First-principles data

vdW-DF-C09 predicts that Sr₂TiSnO₆ [I4/m] (+3% [110] uniaxial strain) has an energy relative to the unstrained cell of 8.376 meV/atom and a uniaxial stress, positive in tension of 6.896 GPa.
PET-MAD-S 1.6+D3(BJ) (machine-learned potential) gives Al₃Ga₃WO₁₂ [R3] an elastic constant C44 of 133.1 GPa, a Poisson's ratio (Hill average) of 0.302, a longitudinal speed of sound in a polycrystal of 7.701 km/s, a transverse speed of sound in a polycrystal of 4.100 km/s and an elastic Debye temperature of 645.4 K.
DFT (PBEsol) predicts that InGa₂P₂Sb [Imm2] has a computed band gap of 0.00 eV.
r2SCAN meta-GGA predicts that ordered Ga₀.₁₂₅Al₀.₈₇₅P [Pm] (uniaxial strain ∥ [010]: +2%, transverse dimensions constant) has an electron effective mass of 0.32 m_e.
PBE+D3(BJ) predicts that ordered Mg₀.₅Zn₀.₅Br₂ [P2/m] (lattice parameters set to MgZnCl₄ values) (remark: without LO-TO splitting) has a highest zone-center phonon of 326 cm-1.
DFT (PBEsol) gives Pb₃CdSnS₅ [I4mm] a lattice constant a of 4.117 Å, a lattice constant c of 28.73 Å, a density of 6.909 g/cm³ and a mean distance to the nearest neighbour of 2.730 Å.
DFT-LDA gives fcc cobalt (NSP calculation) (remark: doubtful: it includes the strain energy of another functional's geometry) an energy relative to the ferromagnetic start of 9.71 meV per Co atom.
Experiment gives In0.5Ga0.5N (alloy, wurtzite, P63mc) a band gap of 1.75 eV (film, 295 K, optical absorption). mBJ predicts that ordered In₀.₅Ga₀.₅N [R3m] has a computed band gap of 1.27 eV.
In the lab, YGa2 (P6/mmm) shows a formation enthalpy of -204 kJ/mol (give or take 0.024, by direct synthesis calorimetry). DFT (PBEsol) gives YGa2 [P6/mmm] a formation energy of -0.72 eV/atom.
PET-OMat-S+D3(BJ) (machine-learned potential) gives ordered InP₀.₅As₀.₅ [R3m] a bulk modulus of 59 GPa.
DFT (PBEsol) predicts that yttrium orthoaluminate [R-3c] (biaxially strained by +1% in the (0001) plane) has a strain normal to the (0001) plane of -0.501 %.
DFT (PBE) predicts that Ho₂Hf₃CrSb₃ [P6₃/mcm] (remark: 4f levels left out) has a computed gap between filled and empty bands at the mesh's k-points, which can be wider than the band gap (0 if under 0.1 eV) of 0.00 eV.
PBE+D3(BJ) gives ordered AlSe₀.₇₅S₀.₂₅ [P3m1] (+0.5% [11-20] uniaxial strain) a lowest optical phonon at the zone centre (negative if imaginary) of 21.58 cm⁻¹ and a mean electronic relative permittivity of 6.539.
DFT (PBEsol) predicts that WRuP₂Br₂ [P-6m2] has a density of states within about 0.2 eV of the Fermi level of 1.199 states/eV per atom.
r2SCAN meta-GGA gives potassium arsenite [R-3m] a hole mass (harmonic mean over directions) of 1.891 m_e.
HSEsol predicts that Al3GaBi4 [P-43m] (-0.5% biaxial strain in the (001) plane) has a computed band gap of 0.00 eV.